Compound, Symmetry, Case, experiment, Method, Remark, Result
alpha-iron, -, +1% biaxial strain in the (001) plane, unstrained Fe (Im-3m): saturation moment per atom = 2.2 μB (bulk), GGA-PBE, -, magnetic moment 2.24 μB/atom
CuAu-ordered GaAlN2, -, -3% uniaxial strain along [001], -, r²SCAN, -, "energy relative to the unstrained cell 5.221 meV/atom; uniaxial stress, positive in tension -5.018 GPa"
Mg1 O2 Zn1, P3m1, +3% biaxial strain in the (0001) plane, -, rigid-ion Morse (force field), doubtful: it relaxed to a cell whose proportions differ from the given one's by over 8%, "energy relative to the unstrained cell -4.835 meV/atom; mean in-plane stress, positive in tension -11.06 GPa"
manganese, Fm-3m, -, "Mn (I-43m): shear modulus = 76.5 GPa; Mn (α, I-43m): Young's modulus = 198 GPa", GGA-PBE, -, density of states within about 0.2 eV of the Fermi level 1.496 states/eV per atom; mean Fermi velocity 3.956 10⁵ m/s; shear modulus (Hill average) 130.9 GPa; Young's modulus (Hill average) 340.2 GPa; elastic constant C11 390.7 GPa; elastic constant C12 227.6 GPa
O6 Pb1 Sr1 Zr2, P4/mmm, -, -, GGA-PBE, doubtful, hole mass (harmonic mean over directions) 1.532 m_e
Ge3 Ru4 Si1, R3, -, -, LAK, doubtful: the gap is so narrow that the bands may be inverted, electron effective mass 1.54 m_e
N4 Si2 Zr1, Pm, -1% uniaxial strain along [100], -, GGA-PBE, -, longest distance from Si to its first shell of neighbours 1.854 Å; mean transverse strain 0.219 %
Cd2 Eu2 P1 Si1, Pmmn, -, -, PBE+U, -, volume 25.2 Å³/atom
C6 Si5 Sn1, P3m1, -, -, GGA-PBE, -, formation energy 0.05 eV/atom
cadmium sulfide, P63mc, on the lattice of CdSe, "CdS (F-43m): highest zone-centre phonon = 246 cm⁻¹ (film, 4.1 nm, 100 K, in situ resonant Raman)", GGA-PBEsol, without LO-TO splitting, highest zone-center phonon 244 cm-1
I1 P1 Pd8, P-4, "+2% uniaxial strain along [110], other dimensions held", -, GGA-PBE, -, "density of states within about 0.2 eV of the Fermi level 0.495 states/eV per atom; energy relative to the unstrained cell 3.537 meV/atom; uniaxial stress, positive in tension 3.331 GPa"
Tl4Cl3Br, Pmmm, -, -, LDA, -, density 7.986 g/cm³; mean distance to the nearest neighbour 3.200 Å; lattice constant a 3.746 Å; lattice constant b 5.287 Å; lattice constant c 10.54 Å; mean distance from the Tl site to its first shell of neighbours 3.373 Å